Computed values

intermetallic YNi2Ga (P63/mmc, hexagonal) by GGA-PBEsol => volume 15.9 Å3/atom
intermetallic LaIrPd (Imma, orthorhombic), (001) plane strained biaxially by +4.5% by CHGNet 0.3.0 (machine-learned potential) => volume 20.3 Å3/atom
manganese iron germanide Mn2Fe3Ge (P63/mmc, hexagonal) by HSE => volume 14.5 Å3/atom
iridium aluminum oxide IrAlO4 (I41md, tetragonal), +2% strain applied along the [110] axis by GGA-PBEsol => volume 9.8 Å3/atom
Cd5HgS4Se2 (P3m1) by r²SCAN => volume 26.8 Å3/atom
Ag2CdGeSe2Te2 (Fmm2, orthorhombic) by SevenNet-0 (machine-learned potential) => volume 30.2 Å3/atom
copper silver selenide CuAg2Se (C2/m, monoclinic) by GGA-PBEsol => volume 17.3 Å3/atom
HgSnSeTe (P63mc), at 3 GPa by rev-vdW-DF2 => volume 30.1 Å3/atom
tetragonal thallium monoselenide by MACE-MPA-0 (machine-learned potential) => volume 31.1 Å3/atom [lab value: volume 28.02 Å³/atom (diffraction)]
CO2 (carbon dioxide) (P42/mnm, tetragonal), initial structure: P41212 by HSE06+D3 (remark: doubtful: two programs disagree under rVV10) => volume 15.2 Å3/atom [lab value: CO2 (Pa-3): volume 14.82 Å³/atom (150 K, diffraction)]
Cs4PtO4 (C2/m), +3% biaxial strain in the (001) plane by SevenNet-0 (machine-learned potential) => volume 27.3 Å3/atom
intermetallic SrAu2Ga2 (P4/nmm, tetragonal) by DFT-LDA => volume 20.5 Å3/atom
PtGeTe (Pca21, orthorhombic) by GGA-PBEsol => volume 20.4 Å3/atom
intermetallic PdAu2Al4 (R-3m, rhombohedral) by N12 => volume 17.5 Å3/atom
CsGeN (P4/nmm, tetragonal) by r²SCAN+SOC => volume 33.6 Å3/atom
rubidium potassium niobium oxide RbKNb2O6 (Amm2, orthorhombic) by HSE => volume 13.4 Å3/atom